| Formula | Symmetry | Case | Method | Calculated band gap E_g [eV] | experiment |
|---|---|---|---|---|---|
| LuOs₂Si₂ | I4/mmm | +3% biaxial strain in the (100) plane | PBE | 0.00 | - |
| TiSnNbS₆ | Cm | - | rev-vdW-DF2 | 0.00 | - |
| silver(I) bromide (AgBr) | F-43m | +0.5% biaxial strain in the (001) plane | GW (G₀W₀@PBE) | 2.40 | unstrained AgBr (phase not stated): band gap 2.71 eV (4.2 K, indirect, optical absorption) |
| CaHfAg₂Sn₄ | P4/mmm | - | rSCAN | 0.00 | - |
| HfSnS₄ | P-3m1 | +2.4% biaxial strain in the (0001) plane | PBE+D3(BJ) | 0.85 | - |
| SrReH₉ | P6₃/mmc | - | HSE06@PBE | 4.81 | - |
| Si₇Ge | P-43m | - | LDA | 0.28 | - |
| Pb₂TiSnO₆ | P4mm | - | HSE06 | 2.92 | - |
| CSi₉ | Cm | -2.4% uniaxial strain along [001] | GFN1-xTB (tight binding) | 0.20 | - |
| Hf₂ZrTi₂N₅ | R3m | +1.5% biaxial strain in the (0001) plane | LDA | 0.00 | - |
| SnHf₂MoS₈ | P3m1 | - | PBE+D3(BJ) | 0.00 | - |
| δ-hafnium mononitride | - | -1% uniaxial strain along [001] | LDA | 0.00 | unstrained HfN (Fm-3m): band gap 0 eV (a metal, no gap) |
| TiTa₅Al₂C₄ | P3m1 | -2.4% uniaxial strain along [11-20], other dimensions held | PBE | 0.00 | - |
| ScGaN2 | P-3m1 | - | PBE0 | 2.30 | - |
| NbWMo2Se8 | Pmm2 | +1.5% biaxial strain in the (010) plane | r2SCAN | 0.00 | - |
| Cs₂Pb₂Cl₃Br₃ | P-4m2 | - | HSE06@PBE | 2.62 | CsPbBr1.5Cl1.5 (alloy, Pnma): band gap 2.6 eV (diffuse reflectance) |